Simulation summary

Compound, Symmetry, Case, expt., Method, Remark, Result
trigonal BaCaAu2Sb2, "P-3m1, trigonal", -, -, r2SCAN, -, lattice constant a 4.721 Å; lattice constant c 8.759 Å; density 8.005 g/cm³; mean distance to the nearest neighbour 2.967 Å
orthorhombic TaW2C2, "Immm, orthorhombic", -, -, r2SCAN, without LO-TO splitting, highest zone-center phonon frequency 704 cm-1
dolomite-type SrMgC2O6, -, -2% biaxial strain in the (0001) plane, -, r²SCAN+D3(BJ), without LO-TO splitting, highest zone-center phonon frequency 1472 cm-1
tetragonal TaVSi2Sb2, "P4mm, tetragonal", -, -, r2SCAN, -, density of states within about 0.4 eV of the Fermi level 0.234 states/eV per atom
rhombohedral GeBi2Te4, "R-3m, rhombohedral", at 1.5 GPa, GeBi2Te4 (R-3m) at ambient pressure: volume 29.61 Å³/atom (diffraction), GFN1-xTB (tight binding), -, volume 27.6 Å³/atom
Zn2CoSn, P63/mmc, -, -, HSE06, -, density of states within about 0.2 eV of the Fermi level 0.239 states/eV per atom
GaAl6BN8, F-43m, -, -, revTPSS, doubtful: it includes the strain energy of another functional's geometry, formation energy -1.13 eV/atom
rhombohedral Na2ZnSnCl6, "R3, rhombohedral", on the lattice of Na2CdSnCl6, -, optB88-vdW, -, calculated smallest direct gap 3.080 eV